r²SCAN predicts that NaAlNBr (space group R3m) (pressure: 2 GPa) has a calculated band gap of 0.00 eV.

r²SCAN gives Ge$_3$Si$_3$N$_8$ (space group Cc) (pressure: 20 GPa) a maximum first-shell Si–neighbour separation r$_{max}$ of 1.720 angstrom and a relative volume change of -8.024 %.

GGA-PBEsol predicts that an atomically thin sheet of BiSb$_3$Se$_3$Te$_3$ (+1.2% in-plane biaxial strain) has an average nearest-neighbor distance ⟨d$_{NN}$⟩ of 2.902 angstrom, a geometric thickness (center to center of the outermost atoms) of 7.035 angstrom, a distance from bismuth to the closest atom in its first coordination shell of 2.885 angstrom and a maximum first-shell Bi–neighbour separation r$_{max}$ of 3.086 angstrom.

PET-OMat-S (machine-learned potential) gives intermetallic MnCoPt$_3$Ni$_3$ (space group P-4m2) a volume per atom of 13.0 Å^3/atom.

MACE-MPA-0+D3(BJ) (machine-learned potential) gives BiSbTe$_2$ (space group P3m1) a volume per atom of 33.2 Å^3/atom.

GFN1-xTB (tight binding) predicts that the tungsten molybdenum selenide WMoSe$_4$ (space group P-6m2) (under biaxial strain of +3.6% in the (0001) plane) has a softest optical mode frequency at q = 0 (negative if unstable) of 15.92 1/cm.

MACE-MPA-0 (machine-learned potential) predicts that Ga$_2$InAsSb$_2$ (space group I-4m2) has a volume per atom of 24.1 Å^3/atom.

GGA-PBEsol gives fluorite-type CoSi2 (space group Fm-3m) (-1% biaxial strain in the (111) plane) a softest optical mode frequency at q = 0 (negative if unstable) of 344.2 1/cm.

r²SCAN gives rock-salt yttrium arsenide (remark: without LO-TO splitting) an ω$_{max}$(Γ) of 177 1/cm.

SCAN predicts that Ga$_2$Al$_3$P$_4$As (space group R3m) has a calculated direct band gap of 1.834 eV.

PBE+D3 gives Bi$_2$Te$_3$ (bismuth telluride) (space group R-3m) (under biaxial strain of -0.5% in the (0001) plane) a strain energy E$_s$ of 0.366 meV per atom and an average in-plane stress (tensile positive) of -0.338 GPa.

GGA-PBE predicts that the sodium tin lead iodide Na$_2$SnPbI$_6$ (space group P4/mmm) has a volume per atom of 50.5 Å^3/atom.

r²SCAN predicts that the potassium lanthanum tin oxide KLaSn$_2$O$_6$ (space group P4/mmm) (pressure: 10 GPa) has a volume per atom of 12.7 Å^3/atom.

PET-OMat-S (machine-learned potential) gives the indium gallium nitride InGaN$_2$ (space group P-4m2) a volume per atom of 13.8 Å^3/atom.

MACE-MPA-0 (machine-learned potential) gives Ba4Zr3SnO12 (space group P4/mmm) (remark: without LO-TO splitting) an ω$_{max}$(Γ) of 706 1/cm.

GGA-PBE predicts that MgPb4Se3Te2 (space group Cm) has a formation energy per atom of -0.58 eV per atom.

GGA-PBEsol gives an atomically thin sheet of In$_2$SeS (+1.2% in-plane biaxial strain) a softest optical mode frequency at q = 0 (negative if unstable) of 40.68 1/cm.

rev-vdW-DF2 gives WMoO6 (space group P21/m) (-1.6% uniaxial strain along [010]) a hole effective mass (harmonic mean over directions) of 1.758 m_e, a strain energy E$_s$ of 2.475 meV per atom and a stress along the uniaxial loading direction (positive for tension) of -3.849 GPa.

LDA gives SiGe5N8 (space group Pm) a volume per atom of 12.0 Å^3/atom.

GGA-PBE predicts that Ta$_3$Ge$_4$Si$_2$ (space group C222) (under uniaxial strain of -1% in the [001] direction) has a DOS within ~0.2 eV of E$_F$ of 0.357 states/eV per atom.

GGA-PBEsol predicts that intermetallic Mn$_6$GaSn (space group P-6m2) (collinear AFM, moments changing sign from one (0001) plane to the next) (remark: doubtful) has a magnetization M of 0.06 μ_B/atom.

PBEsol0 gives Cd2HgSe3 (space group P3m1) a calculated direct band gap of 0.996 eV.

PBEsol+SOC predicts that rock-salt LaN (space group Fm-3m) (+1% biaxial strain in the (001) plane) has a volume per atom of 18.3 Å^3/atom. In the lab, unstrained LaN (Fm-3m) shows a volume of 18.30 Å³/atom (diffraction).

GGA-PBEsol predicts that intermetallic TaNbRh$_6$ (space group P4/mmm) has a formation energy per atom of -0.58 eV per atom.

GGA-PBE gives Ca$_4$PVS$_8$ (space group C2/m) a magnetization M of 0.04 μ_B/atom.

r²SCAN gives tetragonal Hf2 Mo1 O8 Ti1 (space group P$\bar{4}$m2) a DOS within ~0.4 eV of E$_F$ of 0.140 states/eV per atom, a spin polarization around the Fermi energy of 45.02 % and a maximum atom-resolved spin moment of 1.701 μB.

GGA-PBE gives Al$_5$N$_4$As (space group I-4) an average electron effective mass of 0.34 m_e.

GGA-PBEsol predicts that a sheet of CrTe2 (-1.6% uniaxial strain along a shortest lattice vector) has a magnetization M of 0.80 μ_B/atom.

r2SCAN+rVV10 predicts that Al$_4$N$_3$P (space group P-6m2) has a calculated direct band gap of 0.705 eV.

CHGNet 0.3.0 (machine-learned potential) gives the strontium cobalt iridium oxide Sr$_3$CoIrO$_6$ (space group R-3c) an elastic tensor component C$_{44}$ of 26.46 GPa, a ν$_{VRH}$ of 0.349, a longitudinal sound velocity v$_l$ (polycrystalline) of 4.421 km s⁻¹, a shear sound speed (polycrystalline) of 2.127 km s⁻¹ and a Θ$_D$ (elastic) of 296.1 K.

r²SCAN gives intermetallic MoIr (space group Pm-3m) a volume per atom of 15.3 Å^3/atom. Measurements on MoIr (Pmma) find a volume of 14.64 Å³/atom (diffraction).

GGA-PBE predicts that the indium gallium oxide InGaO$_3$ (space group Cm) (under uniaxial strain of +0.8% in the [001] direction) has a hole effective mass (harmonic mean over directions) of 1.944 m_e.